DFT results

Calculations on monoclinic ordered Sn0.5Si0.5O2 (space group P21, no. 4) (at p = 6 GPa) with RPBE+D3 yield a theoretical minimum direct band gap of 2.520 eV.
In experiments on AlN (P63mc), the volume is 10.43 Å³/atom (diffraction). Calculations on hexagonal AlN (aluminum nitride) (space group P63/mmc, no. 194) (optimized from the NiAs prototype) with GGA-PBE yield a mean atomic volume of 8.6 Å^3/atom.
Measurements on ZnSiO3 (C2/c) find a volume of 11.05 Å³/atom (diffraction). With LDA, we obtain for zinc metasilicate ilmenite a mean atomic volume of 8.8 Å^3/atom.
With GGA-PBEsol, we obtain for orthorhombic RhCo3 (space group Cmmm, no. 65) ((010) biaxial strain, ε = +1.6%) a density of electronic states g(E) within roughly 0.2 eV on either side of the Fermi level of 1.324 states/eV per atom, a spin polarization near EF of -57.68 % and a largest atomic spin magnetic moment of 1.907 Bohr magnetons.
Measurements on unstrained WS2 (P63/mmc) find a band gap of 1.4 eV (bulk, indirect). With B3PW91, we obtain for hexagonal WS2 (tungsten disulphide) (space group P63/mmc, no. 194) (+2.4% uniaxial strain parallel to [11-20]) a theoretical energy gap of 1.84 eV.
With GGA-PBEsol, we obtain for trigonal InAl2Sb3 (space group P3m1, no. 156) (at p = 1.5 GPa) a mean atomic volume of 30.2 Å^3/atom.
Calculations on rhombohedral MnNiC2O6 (space group R-3, no. 148) with PET-OMat-S (machine-learned potential) yield a lowest zone-center optical phonon frequency (negative if imaginary) of 174.1 cm^-1.
Calculations on trigonal ZrSSe (space group P3m1, no. 156) with MACE-MPA-0+D3(BJ) (machine-learned potential) yield an elastic tensor component C44 of 7.92 GPa and an isotropic Poisson ratio (VRH) of 0.237.
Calculations on monoclinic ordered ZnS0.25Se0.75 (space group Cm, no. 8) (Cm chemical order, 46% hetero-pairs) with r²SCAN yield a mean atomic volume of 21.9 Å^3/atom.
Calculations on hexagonal In2CuSn3 (space group P63/mmc, no. 194) (same cell size and shape as Au2CuSn3) with PBE+SOC (remark: doubtful) yield a density of electronic states g(E) within roughly 0.4 eV on either side of the Fermi level of 0.424 states/eV per atom.
Calculations on monoclinic Bi3SbSe3Te3 (space group Cm, no. 8) ((001) biaxial strain, ε = +2%) with GGA-PBEsol yield a mean atomic volume of 30.9 Å^3/atom.
As measured, BaAgBi (P63/mmc) has a Debye temperature of 173 K (single crystal, calorimetric, low-temperature Cp/T fit with T^3 and T^5 terms). Calculations on hexagonal BaAgBi (space group P63/mmc, no. 194) with WC yield an elastic tensor component C44 of 24.24 GPa, an isotropic Poisson ratio (VRH) of 0.241, a polycrystalline P-wave velocity of 3.130 km/s, a S-wave velocity of the polycrystalline material of 1.828 km/s and a ΘD (elastic) of 189.8 K.
With r²SCAN, we obtain for tetragonal Nb2CN (space group P4/mmm, no. 123) a mean atomic volume of 11.0 Å^3/atom.
With PET-MAD-S 1.6 (machine-learned potential), we obtain for hexagonal LuGaO3 (space group P63/mmc, no. 194) ((11-20) biaxial strain, ε = -0.8%) an energy difference ΔE with respect to the unstrained lattice of 1.357 meV/atom and a half-trace of the in-plane stress tensor (compression negative) of -2.271 GPa.
When TlPbI3 (Cmcm) is measured, the band gap is 2.25 eV (single crystal). With GW (G0W0 from PBE), we obtain for TlPbI3 (space group Pm-3m) a theoretical energy gap of 1.72 eV.
Calculations on trigonal LaYO3 (lanthanum yttrium oxide) (space group P3m1, no. 156) with r²SCAN yield a theoretical energy gap of 4.56 eV.
Experimentally, PbSe (Fm-3m) has a volume of 28.71 Å³/atom (diffraction). Calculations on rock-salt PbSe (space group Fm-3m) with GGA-PBE yield a mean atomic volume of 29.9 Å^3/atom.
Calculations on orthorhombic Cd2ZnS2Se (space group Imm2, no. 44) with GGA-PBEsol yield a mean atomic volume of 23.9 Å^3/atom.
With GGA-PBE, we obtain for CaNbAsO6 (space group P312) an elastic tensor component C33 of 113.1 GPa, an elastic tensor component C44 of 37.91 GPa, an isotropic Poisson ratio (VRH) of 0.302, a polycrystalline P-wave velocity of 6.218 km/s, a S-wave velocity of the polycrystalline material of 3.311 km/s and a ΘD (elastic) of 469.4 K.
With PW91, we obtain for cubic calcium tin oxide a theoretical minimum direct band gap of 2.313 eV.
Calculations on cubic CsPbF3 (space group Pm-3m) with LDA yield a hole effective mass mh* harmonically averaged over directions of 0.323 mₑ.
Calculations on In8P5As3 (space group Pm) with SevenNet-0+D3(BJ) (machine-learned potential) yield a formation enthalpy of -0.17 eV/atom.
Calculations on trigonal Al3PAsSb (space group P3m1, no. 156) with GGA-PBE yield a hole effective mass mh* harmonically averaged over directions of 0.245 mₑ.
With MACE-MPA-0+D3(BJ) (machine-learned potential), we obtain for tetragonal Si2CO2 (space group I-4m2, no. 119) (remark: doubtful: it relaxed to a cell whose proportions differ from the given one's by over 8%) an isotropic shear modulus μ (Hill approximation) of 35.92 GPa, a VRH Young's modulus of 93.35 GPa, an elastic tensor component C11 of 306.0 GPa, an elastic tensor component C12 of -9.12 GPa, an elastic tensor component C13 of 22.36 GPa and an elastic tensor component C33 of 95.46 GPa.